First-principles data

rock-salt MgO
functional: GW (G0W0@PBE)
theoretical band gap: 7.65 eV
observed: band gap 7.8 eV (rock-salt, approximate)

PbHgTe2 (space group P3m1)
functional: DFT (PBEsol)
theoretical band gap: 0.22 eV

beta-SrSi2 (space group No. 141), ε = +2.4% along [001], all other strain components zero
functional: DFT (PBE)
theoretical band gap: 0.00 eV
observed: unstrained SrSi2 (P4332): band gap 0.04 eV (polycrystal, electrical transport)

spinel Hf3N4
functional: hybrid DFT (HSE06)
theoretical band gap: 1.91 eV
observed: Hf3N4 (cubic (c-Hf3N4), I-43d): band gap 1.8 eV

orthorhombic TiSnS4 (space group No. 74), ε = +1% along [010], all other strain components zero
functional: DFT (PBE)
theoretical band gap: 0.00 eV

trigonal TaZrCN (space group No. 156), uniaxial strain ε = -1.2% along [1-100]
functional: DFT (PBEsol)
theoretical band gap: 0.00 eV

rhombohedral ordered In0.2Sc0.8N (space group No. 166)
functional: DFT (PBEsol)
theoretical band gap: 0.38 eV

PtSi (space group Pnma), on the lattice of NiSi
functional: DFT-LDA
theoretical band gap: 0.00 eV
observed: unstrained PtSi (phase not stated): band gap 0 eV (metallic, no gap)

Ga5SbSe9, two-dimensional (2D) nanosheet
functional: LAK
theoretical band gap: 1.58 eV

WMo3Se2Te6 (space group P-6m2), +1.12% shear strain between [11-20] and [1-100]
functional: rev-vdW-DF2
theoretical band gap: 0.43 eV

Ga3P2N, two-dimensional (2D) nanosheet
functional: DFT (PBEsol)
theoretical band gap: 1.23 eV

IrCo2Cu2Al10 (space group P4mm), +2% biaxial strain in the (001) plane
functional: DFT (PBEsol)
theoretical band gap: 0.00 eV